Computed values

Sc2Ge2S5 (P-3m1, No. 164), 2D form, layer count 2 by DFT (LDA) → ionization potential (IP) 6.28 eV
Al2GaPAs2 (Imm2, No. 44), (010) slab, 18.0-Å-thick slab by PBE+SOC → ionization potential (IP) 5.23 eV
Ga2InSbAs2 (P3m1, No. 156), (11-20) slab, 4.3-Å-thick slab by DFT-HSE06 → ionization potential (IP) 5.50 eV
GaLuO3 (R3c, No. 161), (11-20) slab, 10.8-Å-thick slab by DFT-r2SCAN → ionization potential (IP) 6.86 eV
LiSbTe2 (P-421m), (100) surface, 7.3 Å film by DFT-r2SCAN → ionization potential (IP) 5.18 eV
6H-ZnS (P63mc, No. 186), (10-10) slab, 4.4-Å-thick slab by HSE06@PBE → ionization potential (IP) 5.67 eV [expt.: ZnS (phase not stated): ionisation energy = 7.5 eV (photothreshold)]
CdCl2-type MgCl2, 2D form, layer count 2 by DFT (LDA) → ionization potential (IP) 8.60 eV
ilmenite TiNiO3 (R-3, No. 148), (0001) slab, 9.2-Å-thick slab by DFT-PBE → ionization potential (IP) 5.33 eV
ordered W0.5Mo0.5O3 (Pm, No. 6), 2D form, 1-layer by PBE0@PBE (remark: doubtful) → ionization potential (IP) 9.71 eV
Sb2SSeTe, v_S⁰ center in a sheet, calculated in a cell of 35 atoms by DFT-PBEsol (remark: doubtful) → ionization potential (IP) 5.08 eV
ordered Cd0.5Zn0.5Sb2 (F222, No. 22), (110) slab, 4.6-Å-thick slab by DFT (LDA) → ionization potential (IP) 4.23 eV
geikielite (MgTiO3) (R-3), (0001) surface, 18.5 Å film by DFT-PBE → ionization potential (IP) 5.90 eV
3R-WS2 (R3m, No. 160), 2D form, layer count 2 by PBEsol+D3(BJ)-ATM+SOC (remark: doubtful) → ionization potential (IP) 5.08 eV [expt.: WS2 (R3m): ionisation energy = 5.74 eV (film, 1 layer)]
Hg3Zn2SeTe4 (Cm), (010) surface, 9.0 Å film by DFT (LDA) → ionization potential (IP) 5.31 eV
TiO2(B), (100) slab, 11.7-Å-thick slab by SCAN → ionization potential (IP) 7.88 eV [expt.: TiO2 (anatase, I41/amd): ionisation energy = 7.3 eV (valence band maximum relative to vacuum)]
Rb2O (R-3m, No. 166), (10-11) slab, 7.3-Å-thick slab by DFT-PBEsol → ionization potential (IP) 1.81 eV
Zn3CdMg2O6 (P31m, No. 157), (10-10) slab, 14.9-Å-thick slab by DFT (LDA) → ionization potential (IP) 5.82 eV
Rh2O3 (R-3c), (0001) surface, 18.7 Å film by DFT-PBEsol → ionization potential (IP) 5.00 eV
Al3As2Sb (Imm2, No. 44), (100) slab, 10.3-Å-thick slab by DFT-HSE06 → ionization potential (IP) 5.62 eV
MgZnO2 (Pmc21), (010) surface, 17.0 Å film by PW91 → ionization potential (IP) 6.40 eV
B2CS, sheet by DFT (LDA) (remark: doubtful) → ionization potential (IP) 4.74 eV
BiSc3Sb4Se4Te8, 2D form by DFT-HSE06 (remark: doubtful) → ionization potential (IP) 5.67 eV
KRbAu2 (Fm-3m), (110) surface, 14.5 Å film by PBE+D3 → ionization potential (IP) 2.68 eV
NbYBa2O6 (Fm-3m, No. 225), (110) slab, 8.9-Å-thick slab by DFT-PBEsol → ionization potential (IP) 5.36 eV